Simulation summary

## vanadium selenide (V$_{2}$Se) in No. 129
BEEF-vdW results
atomic volume: 16.5 Å³/atom

## ordered Mg$_{0.25}$Cd$_{0.5}$Hg$_{0.25}$O in No. 160
GGA-PBEsol results
atomic volume: 15.3 Å³/atom

## InNa$_{2}$SbI$_{5}$Br in No. 1
GGA-PBEsol results
atomic volume: 38.4 Å³/atom

## Ru-Al compound RuAl in No. 67
r2SCAN+SOC results
atomic volume: 13.7 Å³/atom
measured: RuAl (Pm-3m): volume = 13.39 Å³/atom (diffraction)

## GeC in R-3m, -1.5% biaxial strain in the (10-10) plane
GGA-PBEsol results
atomic volume: 11.9 Å³/atom

## TlInS in Cmcm
HSE06 results
atomic volume: 29.0 Å³/atom

## Ta$_{3}$TiC$_{2}$P$_{2}$ in No. 156
r²SCAN results
atomic volume: 13.2 Å³/atom

## Cr2TiNbHf2N6 in C2
GGA-PBEsol results
atomic volume: 10.1 Å³/atom

## Ta-Co-Al compound TaCo$_{2}$Al$_{3}$ in No. 123
GGA-PBEsol results
atomic volume: 12.9 Å³/atom

## zinc-blende GaAs in F-43m, +3% uniaxial strain along [001]
r²SCAN results
atomic volume: 23.0 Å³/atom
measured: unstrained GaAs (F-43m): volume = 22.59 Å³/atom (diffraction)

## Lu-Ir-Ni compound Lu$_{2}$IrNi$_{3}$ in No. 166
HSE06 results
atomic volume: 15.2 Å³/atom

## vanadium molybdenum carbide (V$_{4}$MoC$_{4}$) in No. 87
r²SCAN results
atomic volume: 10.0 Å³/atom

## MgTiIrGa in F-43m
TM results
atomic volume: 14.8 Å³/atom

## potassium tantalum bismuth oxide (K$_{3}$Ta$_{2}$BiO$_{9}$) in No. 164, biaxially strained by +1.5% in the (0001) plane
HSE06 results
atomic volume: 13.4 Å³/atom

## arsenopyrite-type IrN$_{2}$
CHGNet 0.3.0 (machine-learned potential) results
remark: doubtful
atomic volume: 9.3 Å³/atom

## Nb-W-V compound NbW$_{5}$V$_{2}$ in No. 139
HSE06 results
atomic volume: 15.3 Å³/atom